Calculations on the tetragonal TiNi2Ga (1 1 0) surface [#123] (slab thickness = 6.4 Å) with LDA (remark: doubtful) yield a DOS near EF (about ±0.2 eV) of 0.894 states/eV per atom. With r²SCAN, we obtain for the (110) surface of VMo [P4/nmm] (10.8 Å film) an avg. NN distance rNN of 2.573 Å, a separation of the film's two opposite outermost atomic planes of 8.634 Å and a shortest interatomic distance of 2.527 Å. Calculations on W substituting for Ca in CaCuO2 [P4/mmm] (12.5% W) with r²SCAN yield an a-axis lattice constant of 3.861 Å, a length of lattice vector c of 3.101 Å, an average of the 8 shortest interatomic distances from the doping site of 2.154 Å and a change in average atomic volume of -0.566 %. Calculations on the (100) surface of Co3PtPd2 [C2/m] (10.9 Å film) with GGA-PBEsol yield a DOS near EF (about ±0.2 eV) of 1.150 states/eV per atom, a spin polarization near the Fermi level of -69.88 % and a highest spin moment of any atom of 1.995 μB. With GGA-PBEsol, we obtain for a (10-10) thin film of FePt2 (approximately 13 Å thick, with Ru on the outermost Fe sites) a total magnetic moment per atom of 0.8 μB per atom. Calculations on a P atom occupying a C lattice site (P_C) in hexagonal Nb4ZnAlC2 [#187] (1 out of 8) with GGA-PBEsol yield a DOS near EF (about ±0.4 eV) of 0.476 states/eV per atom. Calculations on tetragonal Ti3Fe2Pd [#123] with GGA-PBEsol yield an elastic constant C33 of 294.5 GPa, an elastic constant C44 of 66.17 GPa, a Poisson's ratio from the Hill-averaged bulk and shear moduli of 0.329, a vL (polycrystal) of 6.239 km/s, a vt (polycrystal) of 3.148 km/s and a θD^el of 442.9 K. Calculations on the beta-silver aluminate (1 0 0) surface (slab thickness = 13.4 Å) with HISS+SOC yield a calculated electronic band gap of 2.6 eV. Experimentally, bulk AgAlO2 (Pna21) has a band gap of 2.95 eV (powder). With r²SCAN, we obtain for the NaInSi2O6 clinopyroxene (0 0 1) surface (slab thickness = 5.1 Å) a specific surface energy of 1.4 J/m2. Calculations on Nb4AlSiC2 [P-6m2] with r²SCAN yield an a-axis lattice constant of 3.159 Å and a length of lattice vector c of 13.17 Å. Calculations on a Pb atom occupying a Pt lattice site (Pb_Pt) in trigonal platinum ditelluride [#164] (1 out of 9) with GGA-PBEsol (remark: doubtful: it relaxed to a cell whose proportions differ from the given one's by over 8%) yield a DOS near EF (about ±0.4 eV) of 0.415 states/eV per atom. Calculations on monoclinic Ga2Si2O7 [#14] with GW (G0W0@HSE06) yield a calculated largest energy gap near the Fermi level of 7.220 eV and a calculated HOMO-LUMO gap of 7.220 eV. Calculations on the (100) surface of PtNi2 [C2/m] (7.7 Å film) with GGA-PBEsol yield a DOS near EF (about ±0.2 eV) of 1.609 states/eV per atom, a spin polarization near the Fermi level of -66.12 % and a highest spin moment of any atom of 0.884 μB. Calculations on Al substituting for Zn in CdZnO2 [P-4m2] (1 in 8) with r²SCAN yield a substitutional energy of -3.8 eV. With optB88-vdW, we obtain for the orthorhombic Mg4La2IrRh (0 1 0) surface [#38] (slab thickness = 8.3 Å) a work function φ of 3.4 eV. Calculations on orthorhombic MnNiFe6Co6 [#38] with MACE-MPA-0 (machine-learned potential) yield a ΔHf of 0.0 eV/atom. Calculations on monoclinic Hf5ZrO2 [#5] with BLYP (remark: doubtful: it includes the strain energy of another functional's geometry) yield a ΔHf of -1.3 eV/atom. With r²SCAN, we obtain for CaYAuSn [F-43m] a DOS near EF (about ±0.2 eV) of 0.346 states/eV per atom and a mean carrier speed at the Fermi energy of 5.002 10⁵ m/s. With r²SCAN, we obtain for a neutral Al monovacancy (V_Al) (5-fold site) in hexagonal alumina [#194] (in the aluminum-rich limit, using a cell of 40 atoms) a ΔEf of 12.6 eV. With r2SCAN+rVV10, we obtain for the (010) surface of Sc3RhCo2Ge3 [Amm2] (5.5 Å film) a calculated electronic band gap of 0.0 eV. Calculations on the monoclinic CdZnSeTe (0 1 0) surface [#9] (slab thickness = 4.3 Å) with optB88-vdW yield an ionization potential (IP) of 5.8 eV. With r²SCAN, we obtain for neutral Ni on the Cu site (Ni_Cu) in tetragonal Pd6NiCu [#123] (supercell size: 32 atoms) (remark: doubtful: the cells may be in different spin or electronic states, so their differences needn't come from the stated change) a maximum change in position of a host atom of 0.035 Å. With vdW-DF3-opt2, we obtain for the rhombohedral Ga4BAs3Sb2 (11-20) surface [#160] (slab thickness = 8.0 Å) a calculated electronic band gap of 0.6 eV. Calculations on tetragonal SrPd2ZnAl [#119] with PET-OMat-S (machine-learned potential) (remark: without LO-TO splitting) yield a highest-frequency Γ mode without LO–TO splitting of 242 cm^-1. With r2SCAN+D3(BJ), we obtain for a neutral Te monovacancy (V_Te) in tetragonal Ti3Te2 [#139] (supercell size: 45 atoms) a DOS near EF (about ±0.4 eV) of 0.819 states/eV per atom. Calculations on a Bi atom occupying a Co lattice site (Bi_Co) in cubic Mn2CoGe [#216] (1 out of 8) with MACE-MPA-0 (machine-learned potential) yield a substitutional energy of 4.7 eV. Calculations on the (11-20) surface of KZrTe2 [R3m] (8.1 Å film) with optB88-vdW (remark: doubtful: it includes the strain energy of another functional's geometry) yield a specific surface energy of 0.5 J/m2. Calculations on neutral interstitial Au (Au_i) in trigonal Ca2Au3Zn6 [#157] (relative to the pure elements, supercell of 33 atoms) with r²SCAN yield a ΔEf of 0.0 eV. Calculations on neutral Pd on the Rh site (Pd_Rh) in tetragonal RhPd2In4 [#139] (relative to the pure elements, supercell of 28 atoms) with GGA-PBEsol yield a ΔEf of -0.2 eV. Calculations on the tetragonal LaNi9In2 (1 0 0) surface [#127] (slab thickness = 4.1 Å) with PBEsol+DMFT yield a maximum long-time d-shell magnetic moment in the paramagnetic phase of 0.325 μB, a largest instantaneous d-electron local moment of 1.019 μB and an effective mass enhancement of 2.317. Calculations on the tetragonal MnPd4 (0 0 1) surface [#87] (slab thickness = 7.8 Å) with vdW-DF-C09 (remark: not the ground state) yield a DOS near EF (about ±0.2 eV) of 1.000 states/eV per atom, a spin polarization near the Fermi level of 22.10 % and a highest spin moment of any atom of 4.299 μB. Calculations on a neutral S monovacancy (V_S) (site 2 of 4) in monoclinic Pb6S4SeTe [#8] (relative to the pure elements, supercell of 36 atoms) with PET-OMat-S (machine-learned potential) (remark: doubtful: it includes the strain energy of another functional's geometry) yield a ΔEf of 1.9 eV.